Computed values

B20 RuGe, uniaxial [001] strain of -2%; r2SCAN (remark: doubtful: the gap is so narrow that the bands may be crossed or inverted); calculated direct band gap 0.274 eV [experimental value: unstrained RuGe (B20 cubic, P213): band gap = 0.15 eV (ceramic, electrical resistivity)]
SrCu2O2 (I41/amd), uniaxial [110] strain of +0.8%; HSE06; calculated direct band gap 3.172 eV [experimental value: SrCu2O2 (I41/amd): band gap = 3.2 eV (p-type)]
In2Ga3Al2P7 (R3m); HISS; calculated direct band gap 2.210 eV
NaScAs2O7 (C2); HSE06; calculated direct band gap 5.900 eV
SrInGeH (P3m1), on the lattice of SrInSnH; B3PW91 (remark: doubtful); calculated direct band gap 0.848 eV
RuPtO4 (Cmmm), -2.4% biaxial strain parallel to (001); HISS (remark: doubtful: the run may have ended in a false, metastable or unconverged electronic or spin state); calculated direct band gap 0.841 eV
ScTaO4 (I-4m2), uniaxial [001] strain of -2.25%, laterally clamped; DD-RSH-CAM; calculated direct band gap 5.515 eV
K2NbO3F (I4mm); r2SCAN+D3(BJ)-ATM; calculated direct band gap 3.017 eV